At the PW91 level, a 2D slab of V2MoO8 (remark: doubtful) shows an electron affinity of 7.2 eV.

At the DFT-PBEsol level, the (010) surface of SnGeSb2Te5 (space group Cm) (12.2 Å film) shows an electron affinity of 4.0 eV.

According to DFT-PBEsol, BaTeS2(100) surface (space group P-42_1m, tetragonal) (10.8 Å film) has an electron affinity of 4.1 eV.

According to DFT (LDA), a 2D slab of BN (space group P-6m2, hexagonal) (4 layers) (remark: doubtful) has an electron affinity of 2.0 eV. When BN (cubic, F-43m) is measured, the electron affinity is -0.3 eV.

According to PBE+D3(BJ), a 2D slab of InGa2Se2S has an electron affinity of 4.0 eV.

At the DFT-PBE level, a 2D slab of 1T-PtSe2 (1 layer) shows an electron affinity of 4.2 eV.

According to r²SCAN+D3(BJ), MgZn2Te3(100) surface (space group Imm2, orthorhombic) (10.9 Å film) has an electron affinity of 3.2 eV.

At the PBE0@PBE level, a 2D slab of orthorhombic GeSe (2 layers) shows an electron affinity of 3.0 eV. As measured, GeSe (Pnma) has an electron affinity of 4.27 eV (ionisation energy less the band gap).

At the rSCAN level, GaAlP2(11-20) surface (space group P3m1, trigonal) (9.6 Å film) shows an electron affinity of 3.9 eV.

At the DFT-PBEsol level, TaAs(100) surface (space group I4_1md, tetragonal) (3.5 Å film) shows an electron affinity of 4.8 eV.

According to DFT (LDA), InGaNAs(11-20) surface (space group P3m1, trigonal) (5.3 Å film) has an electron affinity of 4.8 eV.

According to SCAN, a 2D slab of Sb2Se3 has an electron affinity of 4.4 eV.